Simulation summary

| formula | symmetry | case | theory | remark | volume [Å³ per atom] | experimental value |
|---|---|---|---|---|---|---|
| NiRu₅Ta₂Ti₂ | P4mm | - | PET-OMat-S (machine-learned potential) | - | 14.8 | - |
| AlSn | R3̄m | - | DFT (PBE) | - | 23.1 | - |
| MnW | R3̄m | - | MACE-MPA-0 (machine-learned potential) | not the ground state | 14.4 | - |
| ordered CdS₀.₁₂₅Te₀.₈₇₅ | Pmmm | - | PET-OMAD-S (machine-learned potential) | - | 26.1 | - |
| PbSrTi2O6 | P4mm | - | DFT (PBE) | - | 12.6 | - |
| MoNbSi₆W | Imm2 | 4 GPa | DFT (r2SCAN) | - | 13.5 | - |
| WTiO4 | Cmmm | at 8 GPa | DFT (PBEsol) | - | 10.4 | - |
| Al2GaP2As | P3m1 | - | DFT (PBEsol) | - | 21.2 | - |
| MoO₉W₂ | Cmmm | -0.75% uniaxial deformation along [001] | DFT (PBEsol) | - | 14.9 | - |
| Sc5Al2P7 | C2/m | +1% biaxial strain in the (010) plane | DFT (PBEsol) | - | 17.9 | - |
| ordered Ge₀.₆Si₀.₄ | R3̄m | - | GFN1-xTB (tight binding) | - | 23.3 | - |
| Al₂As₅GaIn₂ | C2 | - | PET-OMat-S (machine-learned potential) | - | 25.8 | - |
| Ga₂InP₃ | Imm2 | - | MACE-MPA-0 (machine-learned potential) | - | 22.8 | - |
| Se₅TaV | Pm | 3 GPa | PBE+D3(BJ) | - | 22.6 | - |
| ZrTi3N4 | Cmmm | +3% uniaxial strain along [100] | GFN1-xTB (tight binding) | - | 9.5 | - |
| ordered Zr₀.₇₅Ti₀.₂₅O₂ | I4̄2m | +1.5% biaxial strain parallel to (001) | DFT (PBE) | - | 11.5 | - |
| AlN₃ScY | Amm2 | 8 GPa | DFT (r2SCAN) | - | 11.5 | - |
| BiEu₂Sb₄Sr | I4/mcm | - | PBE+U | - | 32.5 | - |
| Al₂CuRu | Cmmm | -1% biaxial strain parallel to (100) | DFT (PBEsol) | - | 13.0 | - |
| MgN₄Si₂Zn | P2₁ | - | DFT (PBE) | - | 10.7 | - |
| CoMn₇ | Im3̄m | - | PET-OMat-S (machine-learned potential) | - | 11.4 | - |
| CdCu₂O₃ | I4̄m2 | - | PET-OMat-S (machine-learned potential) | - | 12.7 | - |
| Al₄MoTi | Amm2 | +2% biaxial strain parallel to (010) | DFT (PBEsol) | - | 15.5 | - |
| O₂Si | C2 | - | rSCAN | - | 17.0 | O2Si (P3221): volume = 12.55 Å³/atom (diffraction) |
| AlGaInSb₃ | Cm | input geometry with Cm symmetry, configuration 1 | DFT (PBEsol) | - | 30.7 | - |
| AlInO₃ | R32 | -0.8% biaxial strain parallel to (112̄0) | MACE-MPA-0 (machine-learned potential) | - | 10.7 | - |
| CsNb₂O₇Sc | P4/mmm | - | DFT (PBEsol) | - | 14.8 | - |
| Mo₃ReS₈ | Imm2 | -0.75% uniaxial deformation along [100] | PBE+D3(BJ) | - | 17.1 | - |
| FeTaTe4 | P-6m2 | - | rev-vdW-DF2 | - | 25.1 | - |
| BiSSbTe₂ | R3m | - | DFT (LDA) | - | 28.7 | - |
| α-CdO₄S | - | - | DFT (r2SCAN) | - | 12.2 | volume = 12.12 Å³/atom (diffraction) |
| I₂Mn | P4/mmm | - | PBE+D3(BJ) | not the ground state | 42.2 | - |